DFT results

When L21 MnCo$_{2}$Si ((111) in-plane biaxial strain of +1%) is calculated with DFT-PBEsol, the volume is 10.9 Å³ per atom. Measurements on unstrained MnCo2Si (Fm-3m) find a volume of 11.09 Å³/atom (diffraction).